crystal, symmetry, case, method, remark, result, lab value
rhombohedral LiScC₂O₆, R3̄, "B at the C position, 1 out of 8", GW (G0W0 from r2SCAN), -, theoretical largest energy gap near the Fermi level 4.854 eV; theoretical energy gap between occupied and unoccupied states 2.074 eV, -
delafossite copper indium oxide, R3̄m, "Ga at the In position, 1 out of 7", r2SCAN0, -, theoretical largest energy gap near the Fermi level 2.706 eV; theoretical energy gap between occupied and unoccupied states 2.706 eV, -
GaAl3Sb4, Pmm2, -, DD-RSH-CAM, -, theoretical largest energy gap near the Fermi level 1.367 eV; theoretical energy gap between occupied and unoccupied states 1.367 eV, -
Sn3Ge5Se3Te5, Pm, -, HSE06 hybrid DFT, -, theoretical largest energy gap near the Fermi level 0.377 eV; theoretical energy gap between occupied and unoccupied states 0.377 eV, -
NiAs-type MgTe, P63/mmc, -, HSE06 hybrid DFT, -, theoretical largest energy gap near the Fermi level 1.461 eV; theoretical energy gap between occupied and unoccupied states 1.461 eV, MgTe (phase not stated): band gap = 3.49 eV
trigonal Mg₂Cd₄S₃Se₃, P3m1, "neutral Se interstitial, supercell size: 36 atoms", HSE06 hybrid DFT, -, theoretical largest energy gap near the Fermi level 1.269 eV; theoretical energy gap between occupied and unoccupied states 1.269 eV, -
tetragonal aluminium nitride, P4₂/mnm, "Sc at the Al position, 1 out of 32", GW (G0W0 from PBEsol), -, theoretical largest energy gap near the Fermi level 5.206 eV; theoretical energy gap between occupied and unoccupied states 5.206 eV, "undoped AlN (phase not stated): band gap = 6.2 eV (extrapolated to 0 K, Varshni fit)"
Hf2Pt2AlSb, Fdd2, -, HSE06 hybrid DFT, -, theoretical largest energy gap near the Fermi level 1.349 eV; theoretical energy gap between occupied and unoccupied states 1.349 eV, -
hexagonal gallium monophosphide, -, "Bi at the Ga position, 4.17% Bi-doped", r2SCAN meta-GGA, -, theoretical largest energy gap near the Fermi level 0.964 eV; theoretical energy gap between occupied and unoccupied states 0.964 eV, "GaP (wurtzite, P63mc): band gap = 2.13 eV (nanostructure, 4 K)"
InAlB2P4, Pmm2, -, DFT (PBEsol), -, theoretical largest energy gap near the Fermi level 0.297 eV; theoretical energy gap between occupied and unoccupied states 0.297 eV, -
monoclinic Ag₂Ga₂STe₃, C2, "neutral Ag vacancy, supercell size: 32 atoms", HSE06 hybrid DFT, -, theoretical largest energy gap near the Fermi level 1.484 eV; theoretical energy gap between occupied and unoccupied states 0.000 eV, -
cubic NbZn₁₅Se₁₆, I4̄3m, -, HSEsol, "doubtful: the moment doesn't fit the electron count, so bands are partly filled on this k-mesh", theoretical largest energy gap near the Fermi level 1.389 eV; theoretical energy gap between occupied and unoccupied states 0.000 eV; maximum site-projected spin moment 0.966 μB, -